Calculated properties

Within PBEsol, Y2Sc2AlN5 (C2/m) is found to have a V/N of 11.9 A^3/atom.
Li2AgAsSeS3 (Cm) was studied in HSE06, where its directionally averaged hole effective mass (harmonic mean) equals 1.276 m₀ and its formation energy referenced to the I-42m phases of Li2AgAsS4 and Li2AgAsSe4 equals 2.164 meV/atom.
Within PBEsol, D023 ZrAl3 (I4/mmm) is found to have a heat of formation of -0.51 eV/atom. Experimentally, it has a formation enthalpy of -206 kJ/mol (at 298 K, by solution calorimetry).
Within PET-OMAD-S (machine-learned potential), the Zn_Sc× defect in MgScCuZn (F-43m) (32-atom supercell, referenced to the pure elements) is found to have an energy of formation of 1.51 eV.
Within PBEsol, Sr2Ta5O9 (P4/mmm) is found to have a density of electronic states g(E) within roughly 0.4 eV on either side of the Fermi level of 0.186 states/eV per atom.
A sheet of Zr3TiSe8 (R-3m) (1 layer) was studied in r2SCAN, where its VBM depth below vacuum equals 5.78 eV.
VSn2Se6 (P-31m) was studied in PET-OMat-S (machine-learned potential) (remark: doubtful: it includes the strain energy of another functional's geometry), where its heat of formation equals -0.40 eV/atom.
Within PBEsol, TaNb2W6Al3 (Immm) is found to have a density of electronic states g(E) within roughly 0.4 eV on either side of the Fermi level of 0.889 states/eV per atom, a Voigt–Reuss–Hill shear modulus of 54.48 GPa, a VRH Young's modulus of 151.3 GPa, an isotropic Poisson ratio (VRH) of 0.389, a longitudinal wave velocity of the polycrystalline aggregate of 4.695 km s⁻¹ and an isotropic aggregate VS of 2.003 km s⁻¹.
Within DD-r2SCANH, BaPb2C2O6F2 (R-3m) is found to have a computed width of the largest electronic gap close to EF of 6.710 eV and a computed E_gap (HOMO-LUMO) of 6.710 eV.
ZrNbB2 (Amm2) was studied in r2SCAN, where its lattice parameter along the a axis equals 3.184 Å, its b-axis lattice constant equals 3.409 Å and its cell parameter along the c axis equals 9.183 Å.
Within r2SCAN, In3GaAl2As2Sb4 (P1) is found to have a heat of formation of -0.31 eV/atom.
Within MACE-MPA-0 (machine-learned potential), LaY3Ag2 (P4/mmm) is found to have a softest optical mode frequency at q = 0 (negative if unstable) of 47.17 cm-1.
Within r2SCAN, Ca2Zn3Ge (Pmc21) is found to have a density of electronic states g(E) within roughly 0.4 eV on either side of the Fermi level of 0.335 states/eV per atom.
Within r2SCAN, the (11-20) surface of LaAgSeTe (R-3m) (7.1 Å film) is found to have a surface energy of 0.46 J m⁻².
The Na_Ge defect in ilmenite-type ZnGeO3 (R-3) (1 out of 8) was studied in PBE0 (remark: doubtful), where its computed width of the largest electronic gap close to EF equals 2.746 eV.
the AlBNP (11-20) surface (P3m1) (7.9 Å thick) was studied in WC, where its computed bandgap equals 1.77 eV.